DFT results

Compound, Space group, System, experiment, Method, V/N [Å^3/atom]
RbPrSe2, R-3m, -, "volume = 32.34 Å³/atom (153 K, diffraction)", r²SCAN+rVV10, 33
AgBaTe3Y, No. 63, -, volume = 31.42 Å³/atom (diffraction), DFT-PBE, 33
AgLi2O4Ta, No. 13, -, -, DFT-r2SCAN, 11
KLaMg2Pb2, No. 129, NSP calculation, -, DFT-r2SCAN, 32
Ca3Sb3Y, No. 161, -, -, r²SCAN+rVV10, 29
BiF6Li3, No. 31, -, -, DFT-r2SCAN, 11
Dy2MgSi2, No. 127, -, volume = 21.36 Å³/atom (diffraction), DFT-PBE, 22
LaNaPb, No. 62, -, -, DFT-r2SCAN, 32